DFT results

Q: What does DFT (r2SCAN) give for Ge₂Sn₃SiN₈ (space group Pm) (+1.5% biaxial strain parallel to (100))?
A: The longest N–X distance (X = first-shell neighbor) is 2.086 Å and the strain perpendicular to the (100) plane is -1.415 %.

Q: What does MACE-MPA-0 (machine-learned potential) give for Ta₂ZrHfO₈ (space group P4̄m2)?
A: The softest optical mode frequency at q = 0 (negative if unstable) is -96.42 cm-1.

Q: What does vdW-DF-C09 give for CdLu₂S₄ (space group Fd3̄m) ((001) plane strained biaxially by +1.6%, remaining dimensions unchanged)?
A: The theoretical direct gap E_g,dir is 0.920 eV.
In the lab, unstrained CdLu2S4 (Fd-3m) shows a band gap of 2.5 eV (powder, 300 K, optical).

Q: What does DFT-PBEsol give for InSe (space group I4/mcm) (on the lattice of InTe)?
A: The softest optical mode frequency at q = 0 (negative if unstable) is -48.20 cm-1.